Computed values

According to PBE, orthorhombic FO₅Rh₃ (Pmn2₁) has a bulk modulus of 203 GPa.
At the r2SCAN level, orthorhombic AcKO₆Pb₂ (Pmn2₁) (remark: the crystal is unstable) shows an energy cost of O₂ loss of -0.14 eV per molecule.
At the r2SCAN+rVV10 level, monoclinic BiPoS₂Sb (P2₁/c) shows a net magnetization of 0.00 μ_B/atom.
At the r2SCAN+U level, Ba3Ni2OsO9 (R3m) shows a formation energy of -2.03 eV atom⁻¹.
At the r2SCAN level, orthorhombic Ac₂O₇Ti₂ (Cmc2₁) shows a calculated minimum vertical gap between the valence and conduction bands of 3.34 eV.
At the HSE06, on r2SCAN+rVV10's cells level, hexagonal ordered K₀.₅Na₀.₅Se (P6₃/mmc) shows a dE_g/dP (HSE06) of -6.9 meV per GPa.
At the rev-vdW-DF2 level, AgCO3 (Pmn21) shows a volume per atom of 14.5 Å^3/atom.
According to r2SCAN+rVV10, KSmS2 (R-3m) has a volume per atom of 26.6 Å^3/atom. In experiments on it, the volume is 26.78 Å³/atom (293 K, diffraction).
According to r2SCAN, Li2BaCdAs2 (P2/m) has a formation energy of -0.93 eV atom⁻¹.
At the HSE06 level, CsTiF4 (P4/mmm) shows a formation energy of -3.47 eV atom⁻¹.
At the HSE06 level, Ca2Ge (Pnma) shows a calculated minimum vertical gap between the valence and conduction bands of 0.75 eV, a volumetric mass density of 3.00 g/cm^3 and an E_hull (compound itself excluded from the hull) of -66 meV atom⁻¹.
According to HSEsol, AgSbBr6 (R-3) has a volume per atom of 29.5 Å^3/atom.
At the r2SCAN level, pyrochlore bismuth pyrotitanate shows a formation energy of -2.38 eV atom⁻¹.
At the r2SCAN+U level, FeHPO3 (P-1) shows a volumetric mass density of 3.09 g/cm^3 and an E_hull (compound itself excluded from the hull) of 0 meV atom⁻¹.
At the PBE level, rhombohedral AsCo₂La₂ (R-3m) shows a volumetric mass density of 6.71 g/cm^3, an E_hull (compound itself excluded from the hull) of 91 meV atom⁻¹, a cohesive energy of 4.88 eV atom⁻¹ and an electronic density of states at the Fermi level N(EF) of 0.56 per eV per atom.
According to PBE force theorem, MnFe2Cl7 (P-1) (transition: Curie) has a θCW (magnetic force theorem) of -629 K.
According to PBEsol+DMFT at 600 K with a fixed double counting, paramagnetic, cubic FeNi₈S₈ (Fm-3m) (double counting: fixed, kelvin: 600) has a gap in the paramagnetic DMFT spectral function of 0.0 eV, a m*/m_DFT from DMFT of 1.6, a Sommerfeld coefficient γ per formula unit from DMFT of 60.4 mJ/(mol K²), a largest PM-state long-lived site magnetic moment along one axis calculated with DMFT of 1.2 μB and a maximum root-mean-square z component of the instantaneous local moment in DMFT of 2.17 μB.
At the r2SCAN+U level, rhombohedral FeO₂Tl (R-3c) shows a maximum local magnetic moment of 3.67 μB, a saturation magnetization of 0.00 T and an E(lowest non-FM order) − E(FM) of -311 meV per magnetic atom.
At the r2SCAN level, cubic CLa₄ (Pm-3m) shows a volume per atom of 31.1 Å^3/atom.
According to r2SCAN, orthorhombic CoGeV (Pnma) has a bulk modulus of 160 GPa.
At the DD-r2SCANH with spin-orbit coupling level, KLi2AuO2 (Pnnm) shows a bandgap difference (lowest direct − fundamental, DD-r2SCANH) of 0.03 eV.
According to r2SCAN, tetragonal Ca₂P₄Si (I-42d) has a volumetric mass density of 2.47 g/cm^3, an E_hull (compound itself excluded from the hull) of 64 meV atom⁻¹ and a cohesive energy of 4.02 eV atom⁻¹.
According to PBE, hexagonal BBiCa₃O₃ (P6₃/mmc) has a formation energy of -2.31 eV atom⁻¹.
According to DD-r2SCANH with spin-orbit coupling, cubic F₃HgTl (Pm-3m) has a calculated band gap of 4.80 eV.
According to r2SCANh, monoclinic CuGaO₅P (C2/c) has a maximum local magnetic moment of 0.73 μB, a saturation magnetization of 0.00 T and an E(lowest non-FM order) − E(FM) of -2 meV per magnetic atom.
At the HSE06 level, Li2CaAs2 (I4/mmm) shows a calculated band gap of 0.00 eV.
According to r2SCAN, orthorhombic Na₃NiO₃ (Cmc2₁) has a net magnetization of 0.00 μ_B/atom.
At the r2SCAN level, LaIr2Si2 (P4/nmm) shows a volume per atom of 17.6 Å^3/atom. Experimentally, LaIr2Si2 (I4/mmm) has a volume of 17.18 Å³/atom (diffraction).
According to r2SCAN+U, Fr7Ni2Cl11 (C2/m) has a calculated minimum vertical gap between the valence and conduction bands of 2.91 eV.
According to r2SCAN, Tc2CoB2 (Immm) has a volume per atom of 9.7 Å^3/atom.
At the r2SCAN level, tetragonal Ac₃CmSb₄ (I4/mmm) shows a volumetric mass density of 7.81 g/cm^3, an E_hull (compound itself excluded from the hull) of 36 meV atom⁻¹, a cohesive energy of 4.47 eV atom⁻¹ and an electronic density of states at the Fermi level N(EF) of 0.02 per eV per atom.
According to r2SCAN+U, cubic AgF₆FeNa₂ (Fm-3m) has a maximum local magnetic moment of 4.04 μB, a saturation magnetization of 0.00 T and an E(lowest non-FM order) − E(FM) of -9.4 meV per magnetic atom.